First-principles data

## ScSbSe2Te (R3m), sheet, 1 layer
LDA results
remark: doubtful
VBM depth below vacuum: 4.74 eV

## CuTe (Fm-3m), (110) surface, 7.6 Å film
PBE+D3(BJ) results
specific surface energy: 0.93 J m-2

## MnBi(10-10) surface (P63/mmc, No. 194), thickness t = 3.7 Å
PBEsol results
net magnetization: 1.77 μ_B/atom

## RuIr (C2/m), (100) surface, 13.2 Å film
PBEsol results
calculated band-gap energy: 0.00 eV

## InSbSeTe2, sheet
PBEsol+D3 results
electron affinity (EA): 4.73 eV

## MoSeTe (P-6m2), Bi substituting for Te, 1 in 8
r2SCANh results
remark: doubtful: the k-mesh, or the interpolation on it, may be too coarse
total spin moment per cell: 0.000 Bohr magnetons
largest local magnetic moment (spin contribution): 0.000 Bohr magnetons

## β-MoB (Cmcm), (001) surface, 9.2 Å film
WC results
work function Φ: 4.37 eV

## Ga3PAsSb (P3m1), (11-20) surface, 6.1 Å film
PET-OMat-S (machine-learned potential) results
specific surface energy: 0.51 J m-2

## Mg3ZnCd2Te6 (Cm, No. 8)
WC results
hole effective mass mh* harmonically averaged over directions: 0.255 m_0
Γ-point frequency of the computational cell's topmost phonon branch: 262.2 cm^-1
MgCdTe2–MgZnTe2 mixing energy (R3m endmembers as reference): -1.780 meV per atom

## hexagonal CsCdBr3(10-10) surface, thickness t = 13.2 Å
LDA results
electron affinity (EA): 3.11 eV

## MoSSe (P-3m1, No. 164)
PBE+D3(BJ) results
E_f: -0.83 eV atom⁻¹

## Mg3CdZn2O6 (P3m1, No. 156)
LDA results
E_f: -2.25 eV atom⁻¹

## ZrTi2VC4 (Pmmm, No. 47), Nb replacing vanadium (Nb_V), 1-in-4 replacement
MACE-MPA-0 (machine-learned potential) results
ΔE_sub: -0.27 eV

## HgCd2STe2 (P3m1, No. 156), Bi replacing Te (Bi_Te) (next to 1 Cd and 3 Hg), 1-in-8 replacement
PBE results
remark: doubtful: the moment doesn't fit the electron count, so bands are partly filled on this k-mesh
total spin moment per cell: 0.667 Bohr magnetons
largest local magnetic moment (spin contribution): 0.108 Bohr magnetons

## CsCl-type NiAl(110) surface, thickness t = 12.3 Å
PBE results
work function Φ: 4.78 eV
observed: work function = 4.8 eV (single crystal, (110) face)

## ordered In0.5Al0.5P0.5Sb0.375As0.125 (Cm, No. 8)
PBE results
remark: doubtful: it includes the strain energy of another functional's geometry
E_f: -0.24 eV atom⁻¹

## MgSiO3(11-20) surface (R3c, No. 161), thickness t = 7.3 Å
PBE results
electron affinity (EA): 3.15 eV

## rock-salt InN(001) surface, thickness t = 4.7 Å
PBE results
specific surface energy: 0.73 J m-2

## Sc (Fm-3m)
MACE-MPA-0 (machine-learned potential) results
cell volume per atom: 24.7 Å³/atom
observed: volume = 23.41 Å³/atom (diffraction)

## alpha-TeO2(001) surface, thickness t = 7.4 Å
MACE-MPA-0 (machine-learned potential) results
specific surface energy: 0.21 J m-2

## cubic RbBH4 (F-43m), (001) surface, 17.4 Å film
HSE06 results
electron affinity (EA): 0.76 eV

## TiMoC2 (R-3m, No. 166)
PW91 results
remark: doubtful: it includes the strain energy of another functional's geometry
E_f: -0.51 eV atom⁻¹

## h-BN-type MgO
HSE06 results
calculated smallest direct gap: 4.869 eV
observed: MgO (rock-salt, Fm-3m): band gap = 7.8 eV (approximate)

## scheelite-type RbTcO4 (I41/a, No. 88)
PBEsol results
E_f: -1.81 eV atom⁻¹

## ω-Zr, neutral single vacancy (Va_Zr) (14-fold site), simulation box of 36 atoms
r2SCAN results
D(E) averaged from about 0.4 eV below to about 0.4 eV above EF: 0.980 states/eV per atom

## rock-salt CdO, neutral vacant Cd site (Va_Cd), Cd-rich limit, 32-atom supercell
LDA results
remark: doubtful: it includes the strain energy of another functional's geometry
formation energy: 4.63 eV

## hexagonal GdH3O3(0001) surface, thickness t = 3.6 Å
PBE results
electron affinity (EA): 1.56 eV

## CsTlClI (P4mm, No. 99)
HSE06@PBE results
calculated smallest direct gap: 3.234 eV

## CsCl-type CsI(110) surface, thickness t = 6.4 Å
HSE06 results
calculated band-gap energy: 4.41 eV
observed: bulk CsI (Pm-3m): band gap = 6.2 eV

## CdZnS2 (P3m1)
PBE results
E_f: -0.74 eV atom⁻¹

## Ga3AlO6 (R3), Ge substituting for Ga (site 1 of 3), 1 in 12
r2SCAN results
calculated maximum gap around the Fermi energy: 3.532 eV
calculated E_LUMO − E_HOMO: 0.000 eV
observed: Al0.5Ga1.5O3 (alloy, monoclinic beta, C2/m): band gap = 5.15 eV (film, XPS energy loss onset)

## ordered Hf0.75Ti0.25S2 (P2/m, No. 10), atomically thin sheet, 2 monolayers
r2SCAN+D3(BJ) results
cleavage energy: 0.37 J m-2